First-principles data

Within HSE06, Mg₃Be₃Se₄Te₂ (P3m1) (using the Cd₃Be₃Se₄Te₂ cell parameters) is found to have a computed smallest valence-to-conduction band gap at the same k-point of 2.065 eV.
Within AK13, Sr5SSe4 (I4/mmm) is found to have a computed smallest valence-to-conduction band gap at the same k-point of 3.971 eV.
8H-ZnS (P63mc) (+1.6% biaxial strain in the (11-20) plane) was studied in r2SCAN, where its computed smallest valence-to-conduction band gap at the same k-point equals 2.525 eV. In experiments on unstrained ZnS (8H, P63mc), the band gap is 3.83 eV.
CdZn₃S₂Se₂ (Amm2) was studied in GW (G0W0 from r2SCAN), where its computed smallest valence-to-conduction band gap at the same k-point equals 2.378 eV.
ilmenite CdSnO₃ (ε = +1.5% along [112̄0], all other strain components zero) was studied in GW (G0W0 from PBE), where its computed smallest valence-to-conduction band gap at the same k-point equals 2.267 eV. When unstrained CdSnO3 (ilmenite, R-3) is measured, the band gap is 3.07 eV.
Within PBEsol, AuCuAl₂Se₄ (I4̄) is found to have a computed smallest valence-to-conduction band gap at the same k-point of 0.527 eV.
Within r2SCAN, zinc-blende GaP (F4̄3m) is found to have a computed smallest valence-to-conduction band gap at the same k-point of 2.361 eV. In experiments on it, the smallest direct gap is 2.89 eV (zincblende, 0 K).
Within M06-SX, MgZn2O3 (I-4m2) (at 5 GPa) is found to have a computed smallest valence-to-conduction band gap at the same k-point of 3.575 eV. Measurements on MgZn2O3 (alloy, P63mc) find a band gap of 3.99 eV (film, optical transmission).
Within r2SCAN, Cd₅S₃SeTe (R3m) is found to have a computed smallest valence-to-conduction band gap at the same k-point of 0.277 eV.
Within HISS, PbO2 (Pnnm) (at 1.5 GPa) is found to have a computed smallest valence-to-conduction band gap at the same k-point of 1.670 eV.
Within HSE06+D3(BJ), Ge₃Ga₃Sb₃SeS₂ (P31m) is found to have a computed smallest valence-to-conduction band gap at the same k-point of 0.713 eV.
Within MS2, Na₂ZrO₃ (Cmmm) is found to have a computed smallest valence-to-conduction band gap at the same k-point of 3.972 eV.
Within DSH, GaAlB₂N₄ (Pm) ((010) biaxial strain, ε = +3%) is found to have a computed smallest valence-to-conduction band gap at the same k-point of 5.297 eV.
Within evGW@r2SCAN, GeSi3 (Cmcm) (-2.25% biaxial strain in the (001) plane, other dimensions held) is found to have a computed smallest valence-to-conduction band gap at the same k-point of 0.914 eV.
MgZnO₂ (P4/mmm) (external pressure of 10 GPa) was studied in PBEsol, where its computed smallest valence-to-conduction band gap at the same k-point equals 3.337 eV. As measured, MgZnO2 (alloy, P63mc) has a band gap of 4.5 eV (film).
Within rev-vdW-DF2, Janus SnSSe (ε = +3% along [112̄0], all other strain components zero) is found to have a computed smallest valence-to-conduction band gap at the same k-point of 0.864 eV.
Within vdW-DF3-opt2, HfSnO4 (C2/m) is found to have a computed smallest valence-to-conduction band gap at the same k-point of 3.092 eV.
Within HSE06, Mg₂ZnN₂ (I4/mmm) (-1% uniaxial deformation along [100]) is found to have a computed smallest valence-to-conduction band gap at the same k-point of 1.302 eV.
ZnTiO₃ (Pnma) (using the ZnZrO₃ cell parameters) was studied in M11 (remark: doubtful: a control may not isolate what it is meant to, or may not be quite as described), where its computed smallest valence-to-conduction band gap at the same k-point equals 9.113 eV. When unstrained ZnTiO3 (R-3) is measured, the band gap is 3.06 eV.
Within r2SCAN, Cd₄Mg₂Se₃STe₂ (C2) is found to have a computed smallest valence-to-conduction band gap at the same k-point of 1.410 eV.
CaGe4O9 (C2) was studied in r2SCAN+D3(BJ)-ATM, where its computed smallest valence-to-conduction band gap at the same k-point equals 4.010 eV.
Within r2SCAN, Mg₄ZnTe₅ (R3m) is found to have a computed smallest valence-to-conduction band gap at the same k-point of 2.093 eV.
Within HSE06, LuCN₂F (Cmcm) is found to have a computed smallest valence-to-conduction band gap at the same k-point of 4.246 eV.
GaAlSe3 (R32) was studied in r2SCAN0, where its computed smallest valence-to-conduction band gap at the same k-point equals 1.953 eV.